Simulation summary

Formula, Symmetry, Case, Theory, Remark, Result, experiment
Mn2NiAuSb2, No. 160, at 4 GPa, PBEsol, -, lattice constant a 4.229 Å; lattice constant c 21.11 Å; density 9.279 g/cm³; mean distance to the nearest neighbour 2.520 Å; shortest distance from Mn to its first shell of neighbours 2.444 Å; longest distance from Mn to its first shell of neighbours 2.950 Å, -
SrCuCrF6, No. 163, -, PBE+U, -, lattice constant a 5.558 Å; lattice constant c 10.23 Å, -
W3NbS5Se3, No. 156, -, r2SCAN+D3(BJ), -, lattice constant a 3.253 Å; lattice constant c 25.17 Å; density 7.501 g/cm³; mean distance to the nearest neighbour 2.463 Å, -
LaRu3SiSb, No. 187, -, PBEsol, -, lattice constant a 5.743 Å; lattice constant c 3.794 Å; density 9.069 g/cm³; mean distance to the nearest neighbour 2.620 Å; shortest distance from Si to its first shell of neighbours 2.455 Å; longest distance from Si to its first shell of neighbours 2.455 Å, -
strontium hafnium oxide, No. 63, +0.5% uniaxial strain along [100], PBE, -, lattice constant a 8.220 Å; lattice constant b 8.258 Å; lattice constant c 8.218 Å; density 7.481 g/cm³; mean distance to the nearest neighbour 2.197 Å; shortest distance from O to its first shell of neighbours 2.083 Å, unstrained SrHfO3 (perovskite): density = 7.74 g/cm³ (from unit-cell volume)
InGaSe2, No. 160, -1% biaxial strain in the (0001) plane, PBE+D3(BJ), -, lattice constant a 3.855 Å; lattice constant c 24.51 Å; density 5.411 g/cm³; mean distance to the nearest neighbour 2.561 Å; shortest distance from In to its first shell of neighbours 2.614 Å; longest distance from In to its first shell of neighbours 2.620 Å, -
Cs2LiSbBr6, No. 38, -, PBE, -, lattice constant a 11.97 Å; lattice constant b 7.930 Å; lattice constant c 7.996 Å; density 3.824 g/cm³; mean distance to the nearest neighbour 2.925 Å; shortest distance from Li to its first shell of neighbours 2.788 Å, -
IrRh4Al5, No. 83, -, PBEsol, -, lattice constant a 6.654 Å; lattice constant c 2.977 Å; density 9.309 g/cm³; mean distance to the nearest neighbour 2.573 Å, -
Ni7Al2Ge2, No. 187, -0.75% biaxial strain in the (0001) plane, PBEsol, -, lattice constant a 3.906 Å; lattice constant c 9.834 Å; density 7.796 g/cm³; mean distance to the nearest neighbour 2.343 Å; shortest distance from Ni to its first shell of neighbours 2.255 Å; longest distance from Ni to its first shell of neighbours 2.639 Å, -
silicon(IV) oxide, No. 139, at 9 GPa, PBEsol, -, lattice constant a 8.732 Å; lattice constant c 5.214 Å; density 2.007 g/cm³; mean distance to the nearest neighbour 1.581 Å; shortest distance from O to its first shell of neighbours 1.578 Å; longest distance from O to its first shell of neighbours 1.588 Å, "SiO2 (amorphous, fused quartz fiber) at ambient pressure: density = 2.2 g/cm³"
VSn3S8, -, sheet, PBEsol, doubtful, lattice constant a 7.172 Å; mean distance to the nearest neighbour 2.456 Å; height between the outermost atoms 2.999 Å, -
RhCuAl4, Cmmm, -, r2SCAN, -, lattice constant a 5.449 Å; lattice constant b 8.483 Å; lattice constant c 4.250 Å; density 4.638 g/cm³; mean distance to the nearest neighbour 2.521 Å; shortest distance from Al to its first shell of neighbours 2.521 Å, -
Pb5Ge2Si5, No. 156, at 6 GPa, LDA, -, lattice constant a 3.682 Å; lattice constant c 24.26 Å; density 7.706 g/cm³; mean distance to the nearest neighbour 2.496 Å; shortest distance from Pb to its first shell of neighbours 2.607 Å; longest distance from Pb to its first shell of neighbours 3.193 Å, -
Sc2Ta2GaAs, F222, -1.6% biaxial strain in the (010) plane, PBE, -, lattice constant a 5.197 Å; lattice constant b 9.017 Å; lattice constant c 9.164 Å; density 9.225 g/cm³; mean distance to the nearest neighbour 2.705 Å; shortest distance from As to its first shell of neighbours 2.599 Å, -
CdAlInTe4, No. 82, at 2 GPa, PBEsol, -, lattice constant a 6.014 Å; lattice constant c 12.01 Å; density 5.846 g/cm³; mean distance to the nearest neighbour 2.663 Å; shortest distance from Cd to its first shell of neighbours 2.790 Å; longest distance from Cd to its first shell of neighbours 2.790 Å, -
Ge7SiC8, P3m1, +1.6% biaxial strain in the (0001) plane, rev-vdW-DF2, -, lattice constant a 3.037 Å; lattice constant c 26.46 Å; density 4.970 g/cm³; mean distance to the nearest neighbour 1.905 Å; shortest distance from Si to its first shell of neighbours 1.853 Å; longest distance from Si to its first shell of neighbours 1.909 Å, -
Au7Cu3, C2, -1.5% biaxial strain in the (100) plane, PBE, -, lattice constant a 10.09 Å; lattice constant b 4.920 Å; lattice constant c 7.131 Å; density 15.72 g/cm³; mean distance to the nearest neighbour 2.708 Å; shortest distance from Cu to its first shell of neighbours 2.661 Å, -
Ni3Sn4, No. 12, -0.5% biaxial strain in the (001) plane, PBEsol, -, lattice constant a 12.06 Å; lattice constant b 4.014 Å; lattice constant c 5.209 Å; density 8.888 g/cm³; mean distance to the nearest neighbour 2.565 Å; shortest distance from Ni to its first shell of neighbours 2.510 Å, "Ni3Sn4 (C2/m): a = 12.214, b = 4.06, c = 5.219 Å (diffraction, on the paper's own axes); unstrained Ni3Sn4 (C2/m): density = 8.64 g/cm³"
AuAg3In4, No. 156, +0.8% uniaxial strain along [0001], PBEsol, -, lattice constant a 3.201 Å; lattice constant c 18.27 Å; density 10.04 g/cm³; mean distance to the nearest neighbour 2.882 Å; shortest distance from In to its first shell of neighbours 2.874 Å; longest distance from In to its first shell of neighbours 3.254 Å, -
LaRu3As2, No. 191, +0.8% biaxial strain in the (0001) plane, PBEsol, -, lattice constant a 5.700 Å; lattice constant c 3.680 Å; density 9.495 g/cm³; mean distance to the nearest neighbour 2.605 Å; shortest distance from La to its first shell of neighbours 3.291 Å; longest distance from La to its first shell of neighbours 3.680 Å, -
Li2ScTaS4, No. 10, +3% uniaxial strain along [010], PBE, -, lattice constant a 6.091 Å; lattice constant b 3.600 Å; lattice constant c 6.275 Å; density 4.441 g/cm³; mean distance to the nearest neighbour 2.548 Å; shortest distance from Li to its first shell of neighbours 2.557 Å, -
CaPbTi2O6, P4/mmm, at 4 GPa, PBEsol, -, lattice constant a 5.462 Å; lattice constant c 3.859 Å; density 6.333 g/cm³; mean distance to the nearest neighbour 2.087 Å; shortest distance from Ca to its first shell of neighbours 2.700 Å; longest distance from Ca to its first shell of neighbours 2.731 Å, -
V3W4N7, No. 156, +1.6% uniaxial strain along [0001], r2SCAN, -, lattice constant a 2.805 Å; lattice constant c 19.72 Å; density 12.19 g/cm³; mean distance to the nearest neighbour 2.130 Å; shortest distance from V to its first shell of neighbours 2.080 Å; longest distance from V to its first shell of neighbours 2.129 Å, -
Ti8CN3, No. 10, +3% uniaxial strain along [010], r2SCAN, -, lattice constant a 4.933 Å; lattice constant b 3.147 Å; lattice constant c 9.851 Å; density 4.745 g/cm³; mean distance to the nearest neighbour 2.069 Å; shortest distance from C to its first shell of neighbours 2.090 Å, -